Simulation summary

Q: What does HSE03 give for tetragonal Ba2 O6 Ti1 Zr1 (#123)?
A: The calculated band-gap energy is 3.40 eV.
When Ba2 O6 Ti1 Zr1 (alloy, Pm-3m) is measured, the band gap is 3.3 eV (diffuse reflectance).

Task: estimate the LDA result for orthorhombic ordered Na₂S₀.₅Se₀.₅ (#38).
Answer: calculated band-gap energy 1.13 eV

Task: estimate the GFN1-xTB (tight binding) result for rhombohedral ordered Ge₀.₂₅Si₀.₇₅ (#160) (+2% biaxial strain in the (0001) plane).
Answer: calculated band-gap energy 0.30 eV

Q: What does PBEsol give for rhombohedral As5 Ga4 In3 Sb2 (#160)?
A: The calculated band-gap energy is 0.00 eV.

Q: What does HSE06@PBE give for NbPO5 (P4/nmm) (+6.75% shear strain between [001] and [100])?
A: The calculated band-gap energy is 5.32 eV.

Q: What does HSE06 give for Cu2InGaO4 (P-3m1) (at 6 GPa)?
A: The calculated band-gap energy is 2.01 eV.

Q: What does GLLB-SC give for rhombohedral sodium metaphosphate (#167) (-3% biaxial strain in the (0001) plane)?
A: The calculated band-gap energy is 7.09 eV.

Q: What does PBEsol give for orthorhombic Hf2 Mg1 O5 (#63) (-2.4% uniaxial strain along [010])?
A: The calculated band-gap energy is 4.86 eV.

Q: What does HSE06 give for tetragonal Pb1 S5 Sn4 (#139)?
A: The calculated band-gap energy is 0.17 eV.

Task: estimate the AM05 result for HfTiN2 (P-6m2).
Answer: calculated band-gap energy 0.00 eV

Q: What does LDA give for hexagonal ordered Sn₀.₅Si₀.₅O₂ (#173) (-1% biaxial strain in the (0001) plane)?
A: The calculated band-gap energy is 2.82 eV.

Task: estimate the r²SCAN result for LuTaO4 (Immm).
Answer: calculated band-gap energy 3.49 eV